Simulation summary

r2SCAN run on NiPd₃Sb₂ (nickel palladium antimonide) (Cmc2₁) finished: atomic volume = 16.8 Å³/atom
r2SCAN run on wurtzite aluminium nitride, spin polarization neglected finished: atomic volume = 10.4 Å³/atom [experiment: AlN (P63mc): volume 10.43 Å³/atom (diffraction)]
r2SCANh run on Cr₁₁Si₂₄Sb (F222) finished: atomic volume = 12.0 Å³/atom
HSE06 run on ordered Cd₀.₈Zn₀.₂O (Cmc2₁) finished: atomic volume = 15.3 Å³/atom
r2SCAN run on Si₃As₄ (P4̄3m), spin polarization neglected finished: atomic volume = 21.6 Å³/atom
r2SCAN+rVV10 run on LiSiF5 (C2/c) finished: atomic volume = 12.0 Å³/atom
r2SCAN run on Hf₄ZrC₄ (hafnium zirconium carbide) (C2/m) finished: atomic volume = 14.0 Å³/atom
r2SCAN run on Y3GaN (Pm-3m) finished: atomic volume = 21.2 Å³/atom